First-principles data

With PBEsol, we obtain for B_Ni[0] in tetragonal Ni₂B (dinickel boride) (space group I4/mcm) (24-atom cell, B-rich growth conditions) a defect formation energy of 0.99 eV. Calculations on a (100)-oriented orthorhombic MoTa surface (space group Cmmm) (11.2 Å thick) with PBEsol yield a mean distance to the nearest neighbour of 2.680 Å, a distance between the film's outermost nuclei of 9.480 Å and a shortest distance between two atoms of 2.610 Å. With PET-MAD-S 1.6 (machine-learned potential), we obtain for Znᵢ[0] in 6H-zinc sulfide (36-atom cell, Zn-rich growth conditions) a defect formation energy of 2.92 eV. With PBE, we obtain for a (001)-oriented orthorhombic In₂N₃Y surface (space group Immm) (14.9 Å thick) a work function of 4.80 eV. Calculations on SrPbTi2O6 (space group Fm-3m) with MACE-MPA-0 (machine-learned potential) yield a shear modulus (Hill average) of 96.79 GPa, a Young's modulus (Hill average) of 245.0 GPa, a highest zone-centre vibration of the computed cell of 779.1 cm⁻¹, a Poisson's ratio (Hill average) of 0.266, a longitudinal speed of sound in a polycrystal of 6.829 km/s and a transverse speed of sound in a polycrystal of 3.858 km/s. With r²SCAN+D3(BJ), we obtain for a two-dimensional (2D) nanosheet of rhombohedral Sb₂Se₂Te (space group R3m) (3L) a mean distance to the nearest neighbour of 2.904 Å, a height between the outermost atoms of 26.76 Å and a mean spacing of the layers of 9.911 Å. With rev-vdW-DF2, we obtain for hexagonal MoS₄Ta (space group P6̄m2) a density of states within about 0.4 eV of the Fermi level of 0.331 states/eV per atom. Experiment gives InP (P63mc) a band gap of 1.42 eV (nanostructure, 300 K, photoluminescence). Calculations on a (112̄0)-oriented WZ indium phosphide surface (6.2 Å thick) with PBE+D4 yield a calculated band gap of 1.34 eV.